Calculated properties

formula, space group, case, measured, functional, remark, result
2H-AlN, -, -, "band gap 6.2 eV (2H, direct)", GW (G₀W₀@PBE), -, calculated band gap 5.80 eV
rhombohedral CSi11, "R3, no. 146", -, -, DFT (LDA), -, incompressibility 106 GPa
monoclinic CdMg3O8Zn4, "Pm, no. 6", -, -, DFT-PBE, -, volume per atom 12.8 Å³/atom
monoclinic Cd4CuGaO6, "P2/m, no. 10", -, -, DFT-PBEsol, doubtful, density of states within about 0.4 eV of the Fermi energy 0.141 states/eV per atom
tetragonal GeMoSi7W3, "I4mm, no. 107", biaxially strained by +1.5% in the (110) plane, -, DFT-PBE, -, volume per atom 14.2 Å³/atom
Mg3H4O5, P-3m1, -2% uniaxial strain along [1-100], -, r2SCAN+rVV10, -, electron effective mass 0.45 m0
ordered GeSe0.5Te0.5, -, "2D sheet, uniaxial strain εyy = +1%, y in-plane and ⊥ shortest lattice vector", -, DFT (LDA), -, hole effective mass (harmonic mean over directions) 0.186 m0
SiSSe, P3m1, -, -, DFT (LDA), -, electron effective mass 0.31 m0
orthorhombic Al2N3Y, "Immm, no. 71", -, -, DFT-PBEsol, -, density 4.858 g cm⁻³; mean distance to the closest neighbouring atom 2.067 Å; a 3.025 Å; b-axis length 4.570 Å; unit cell dimension c 9.145 Å; average distance from the Y site to its 6 nearest neighbors 2.296 Å
monoclinic AlGaIn2O6, "Cm, no. 8", biaxially strained by -1.2% in the (100) plane, -, DFT (LDA), -, calculated band gap 1.86 eV
TaNbC2, P-6, -, -, DFT (LDA), -, density of states within about 0.4 eV of the Fermi energy 0.569 states/eV per atom
trigonal AuGaTe2, "P-3m1, no. 164", -, -, PET-OMat-S (machine-learned potential), -, volume per atom 25.7 Å³/atom
cubic FeLa2S6Ti, "Fm-3m, no. 225", -, -, DFT-PBE, -, E_f -1.35 eV atom⁻¹
fluorite-type CoSi2, "Fm-3m, no. 225", -, volume 12.87 Å³/atom (diffraction), rSCAN, -, volume per atom 12.5 Å³/atom
trigonal N3Nb2Ta, "P-3m1, no. 164", -, -, DFT-PBE, -, density of states within about 0.2 eV of the Fermi energy 0.458 states/eV per atom
ordered GaSe0.5S0.5, -, 2D sheet, -, DFT-PBE, -, calculated smallest direct gap 2.444 eV
Ga2O4Zn spinel, -, -, -, SevenNet-0 (machine-learned potential), -, volume per atom 10.8 Å³/atom
rhombohedral GaInO3, "R32, no. 155", biaxially strained by -2.4% in the (0001) plane, -, DFT-PBE, -, a 5.216 Å; unit cell dimension c 14.43 Å; density 6.812 g cm⁻³; mean distance to the closest neighbouring atom 2.037 Å; minimum first-shell coordination distance d_min of O 1.982 Å; longest O–neighbour distance in the first coordination sphere 2.091 Å
rhombohedral CdP2Si, "R3m, no. 160", -, CdP2Si (I-42d): band gap 2.2 eV, rev-vdW-DF2, -, calculated band gap 0.00 eV
As2Se3, -, "2D sheet, +1.6% uniaxial strain along the shortest lattice vector", -, DFT-PBEsol, without LO-TO splitting, ω_max(Γ) 289 cm^-1
monoclinic CoNi2PtSi4, "Pm, no. 6", biaxially strained by +1% in the (010) plane, -, DFT-PBE, -, density of states within about 0.4 eV of the Fermi energy 0.300 states/eV per atom; strain energy per atom 1.231 meV/atom; mean biaxial stress (tension positive) 1.679 GPa
beta-Si3N4, P63/m, +2.4% uniaxial strain along [1-100], -, PET-OMat-S (machine-learned potential), -, strain energy per atom 5.929 meV/atom; applied uniaxial stress (σ > 0 for tension) 7.638 GPa
wurtzite SeZn, "P63mc, no. 186", "(0001) in-plane biaxial strain of +1.5%, no out-of-plane cell relaxation", "unstrained SeZn (wurtzite, P63mc): band gap 2.8 eV (300 K, direct)", DFT-PBEsol, -, calculated smallest direct gap 1.189 eV
Sc2InGaS6, R3, -, -, MACE-MPA-0 (machine-learned potential), -, volume per atom 20.9 Å³/atom